Compound, Space group, System, observed, Theory, Remark, Result
Zr3TiS8, -, isolated sheet, -, HSE, -, ionization energy 6.87 eV
SiO2, Cc, -, volume = 14.74 Å³/atom (diffraction), PET-OMat-S (machine-learned potential), -, volume 15.7 Å³/atom
Ga2B2N3Sb, Amm2, -, -, PET-OMAD-S (machine-learned potential), without LO-TO splitting, highest zone-center phonon frequency 1785 cm-1
Rb3CrF6, I4/mmm, -, -, MACE-MPA-0 (machine-learned potential), -, volume 21.3 Å³/atom